Q: What does HSEsol give for Fr2NaSbCl6 (space group Fm-3m)?
A: The total magnetic moment per atom is 0.00 μ_B/atom.

In experiments on CeAgSb2 (P4/nmm), the volume is 25.53 Å³/atom (diffraction).
Q: What does r²SCAN give for CeAgSb<sub>2</sub> (space group P4/nmm)?
A: The cell volume per atom is 26.1 Å^3/atom.

Task: estimate the r2SCANh result for pyrochlore lutetium stannate.
Answer: total magnetic moment per atom 0.00 μ_B/atom

Task: estimate the r²SCAN result for NiMn3S6 (space group P-31c).
Answer: theoretical density 4.05 g/cm³, ΔE vs. competing phases 45 meV per atom, crystal binding energy relative to isolated atoms 3.97 eV atom⁻¹ and electronic density of states at the Fermi level N(E<sub>F</sub>) 0.33 per eV per atom

Task: estimate the r²SCAN result for VRh<sub>3</sub> (space group P6<sub>3</sub>/mmc).
Answer: calculated energy gap 0.00 eV

In experiments on RbCoO2 (orthorhombic, Pbca), the density is 4.46 g/cm³ (powder, directly measured, not X-ray density).
Task: estimate the r2SCAN+U result for RbCoO<sub>2</sub> (space group Pca2<sub>1</sub>).
Answer: theoretical density 4.37 g/cm³ and ΔE vs. competing phases 35 meV per atom

Q: What does r2SCAN+D4 give for SbAsF<sub>6</sub> (space group R3m)?
A: The total magnetic moment per atom is 0.00 μ_B/atom.

Task: estimate the r2SCAN+U result for Ca<sub>2</sub>AlVO<sub>6</sub> (space group R-3).
Answer: theoretical density 4.11 g/cm³ and ΔE vs. competing phases 47 meV per atom

Task: estimate the r²SCAN result for Y2Zn3N4 (space group P3m1).
Answer: cell volume per atom 12.8 Å^3/atom

Task: estimate the r2SCAN+U result for CdMnOF2 (space group I212121).
Answer: formation enthalpy -2.25 eV atom⁻¹

Q: What does HSE give for CsBa<sub>2</sub>Cl<sub>5</sub> (space group I4/mcm)?
A: The calculated smallest direct band-gap energy E<sub>g</sub>,dir is 6.38 eV.

Task: estimate the r²SCAN result for NaCuFe<sub>2</sub>S<sub>4</sub> (space group Cm).
Answer: largest altermagnetic band splitting 0.36 eV, mean altermagnetic spin-splitting energy ⟨ΔE⟩ 0.088 eV and altermagnetic (AM) stabilisation energy ΔE = min(E<sub>non</sub>-AM) − min(E<sub>AM</sub>) 0.2 meV per magnetic atom